Computed values

When PbAl2ZrO6 in I-42m is calculated with MACE-MPA-0+D3(BJ) (machine-learned potential), the volume is 10.6 Å^3/atom. Experimentally, unstrained FeNi (P4/mmm) has a volume of 11.49 Å³/atom (diffraction). We ran DFT-LDA on tetrataenite (FeNi) (-3% uniaxial strain along [110]) and found that its volume is 10.3 Å^3/atom. We ran GFN1-xTB (tight binding) on ordered GaP0.25As0.5Sb0.25 in Amm2 (remark: without LO-TO splitting) and found that its highest optical phonon frequency at Γ is 284 1/cm. When BiAlN2 in P4/mmm is calculated with DFT (PBEsol), the volume is 13.3 Å^3/atom. We ran PW91 on WO3 in P4/nmm (+0.75% uniaxial strain along [001]) (remark: without LO-TO splitting) and found that its highest optical phonon frequency at Γ is 1027 1/cm. As measured, NiPt (P4/mmm) has a formation enthalpy of -0.096 eV/atom (298 K, calorimetry). We ran DFT (PBE) on NiPt in P-6m2 and found that its E_form is -0.01 eV per atom. When Sc3AlO6 in R3 (on the lattice of Ga3AlO6) is calculated with GW (G0W0 from PBE), the theoretical VBM–CBM gap is 7.08 eV. When PbVGe2 in P3m1 is calculated with DFT (PBEsol) (remark: doubtful: it includes the strain energy of another functional's geometry), the E_form is 0.24 eV per atom. When Li2CdSrH6 in P4/mmm is calculated with PET-OMat-S (machine-learned potential) (remark: without LO-TO splitting), the highest optical phonon frequency at Γ is 1513 1/cm. When antifluorite Cu2Te is calculated with PBEsol+D3(BJ), the volume is 17.6 Å^3/atom. When Hf2ZrCN2 in P-3m1 is calculated with DFT-LDA, the DOS near E_F (about ±0.2 eV) is 0.276 states/eV per atom. We ran DFT (r2SCAN) on CsTlCl3 in Fm-3m (-3% biaxial strain in the (001) plane, other dimensions held) and found that its conduction-band effective mass is 0.26 m0. When InGaZnO4 in R3m (+3% uniaxial strain along [0001]) is calculated with DFT (PBEsol), the mean transverse strain ε_trans is -0.876 %. When YGaO3 in R32 is calculated with DFT (r2SCAN), the volume is 12.0 Å^3/atom. When HfWCN in R3m (at 10 GPa) is calculated with DFT (PBE), the theoretical VBM–CBM gap is 0.00 eV. We ran DFT (PBE) on CoAgSi2 in Pmn21 and found that its D_calc is 6.098 g/cm³, its average nearest-neighbor distance ⟨d_NN⟩ is 2.348 Å, its unit-cell edge length a is 2.859 Å, its unit-cell parameter b is 6.497 Å, its unit cell dimension c is 6.538 Å and its Si-site bond distance averaged over the first neighbor shell is 2.264 Å. When ZrNb2CN2 in I4/mmm (+1.5% biaxial strain in the (110) plane) is calculated with DFT (PBEsol), the DOS near E_F (about ±0.2 eV) is 0.414 states/eV per atom, the energy difference ΔE with respect to the unstrained lattice is 10.27 meV per atom and the mean in-plane stress σ_∥ (positive = tensile) is 9.652 GPa. When FeCoB in Fmmm is calculated with PW91, the DOS near E_F (about ±0.2 eV) is 0.775 states/eV per atom, the spin polarization near E_F is -23.83 % and the maximum site-projected spin moment is 1.917 μ_B. Experimentally, SnSSe (alloy, P-3m1) has a band gap of 1.59 eV (nanostructure, diffuse reflectance). When SnSSe in P2_1/m (-0.8% biaxial strain in the (100) plane) is calculated with B3PW91, the theoretical VBM–CBM gap is 1.67 eV. When CsCuSe2 in Cmcm is calculated with HSE03, the theoretical VBM–CBM gap is 1.12 eV. In the lab, YTaO4 (C2/c) at ambient pressure shows an optical gap of 5.0 eV (single crystal, absorption edge from Tauc plots of polarized transmittance). When YTaO4 in P-4m2 (at 5 GPa) is calculated with HSE06@PBE, the theoretical E_g (direct) is 4.844 eV. When Au2Sb in P4/nmm is calculated with PET-OMat-S (machine-learned potential), the E_form is 0.00 eV per atom. We ran GFN1-xTB (tight binding) on ordered W0.25Mo0.75S2 in Imm2 (+2.4% biaxial strain in the (010) plane) (remark: doubtful: it relaxed to a cell whose proportions differ from the given one's by over 8%) and found that its conduction-band effective mass is 0.78 m0. We ran PBE+D3(BJ) on CuAlOSe in R3m and found that its volume is 14.7 Å^3/atom. We ran SevenNet-l3i5 (machine-learned potential) on ordered CuIn0.5Al0.5O2 in P-3m1 (+3% biaxial strain in the (10-10) plane) and found that its volume is 12.5 Å^3/atom. Experimentally, unstrained Te (hexagonal (trigonal) tellurium, P3121) has a highest zone-centre phonon of 141.1 cm⁻¹ (Raman). When trigonal Te in P3121 (-0.75% biaxial strain in the (0001) plane) is calculated with PBE+D3(BJ) (remark: without LO-TO splitting), the highest optical phonon frequency at Γ is 127 1/cm. We ran WC on ordered In0.75Ga0.25Te0.5Se0.5 in F222 and found that its volume is 28.4 Å^3/atom. We ran PET-OMat-S (machine-learned potential) on L10 PdPt in P4/mmm and found that its elastic constant C44 is 64.18 GPa, its Poisson's ratio from the Hill-averaged bulk and shear moduli is 0.398, its polycrystalline longitudinal elastic wave velocity v_l is 4.029 km/s, its aggregate shear-wave velocity V_S is 1.661 km/s and its elastic-constant Debye temperature T_D is 225.1 K. We ran DFT (PBE) on InBP2 in R3m (remark: doubtful: the gap is so narrow that the bands may be crossed or inverted) and found that its theoretical E_g (direct) is 0.201 eV. Measurements on WS2 (C7, P63/mmc) find a formation enthalpy of -259.4 kJ/mol (298.15 K). When 3R-WS2 in R3m is calculated with SevenNet-l3i5 (machine-learned potential) (remark: doubtful: it includes the strain energy of another functional's geometry), the E_form is -0.82 eV per atom. We ran DFT (PBE) on TiO2 in P3121 (+1% uniaxial strain along [0001], other dimensions held) and found that its energy difference ΔE with respect to the unstrained lattice is 0.524 meV per atom and its axial stress under uniaxial loading (tensile positive) is 1.009 GPa. When Hf3Ni2Si3 in Cmcm is calculated with DFT (PBE), the E_form is -0.88 eV per atom.